According to r²SCAN, Ca<sub>4</sub>N<sub>2</sub>ClF (space group R-3m) has a volume of 17 Å³/atom.
At the r²SCAN level, Li4PbO4 (space group Cmcm) shows a volume of 11 Å³/atom. Experimentally, it has a volume of 10.99 Å³/atom (diffraction).
At the r²SCAN+rVV10 level, Li<sub>3</sub>Nd<sub>3</sub>Sb<sub>4</sub> (space group R3m) (spin-restricted) shows a volume of 28 Å³/atom.
According to r²SCAN+rVV10, ZrSnSiO<sub>6</sub> (space group Cccm) has a volume of 11 Å³/atom.
According to r²SCAN+U, BaU<sub>2</sub>O<sub>6</sub> (space group Pbcn) has a volume of 17 Å³/atom.
At the r²SCAN+rVV10 level, Au5SbS4 (space group P1) shows a volume of 23 Å³/atom.
At the r²SCAN level, TcNi2B2 (space group C2/m) shows a volume of 9 Å³/atom.
According to r²SCAN+U, CrO (space group Cccm) has a volume of 12 Å³/atom.